Computed values

According to PBE, LiMnSnS4 (Imma) has a highest magnetic moment on any atom of 2.12 Bohr magnetons, a volume magnetization μ0M of 0.17 T, an absolute value of the spin polarization at EF of 81 % and an energy gain of the FM state over the most stable alternative spin configuration of 49 meV per magnetic atom.
At the HSE06 level, orthorhombic CuTe shows a formation energy of -0.14 eV/atom. In experiments on CuTe (Pmmn), the formation enthalpy is -23.6 kJ/mol (powder, 298 K, emf).
At the r2SCAN+U level, Sr2NiPoO6 (I4/m) shows a highest magnetic moment on any atom of 1.65 Bohr magnetons, a volume magnetization μ0M of 0.00 T and an energy gain of the FM state over the most stable alternative spin configuration of -49 meV per magnetic atom.
At the r2SCAN+rVV10 level, RbFeSBr2 (Immm) shows a cell volume per atom of 30.8 Å^3/atom.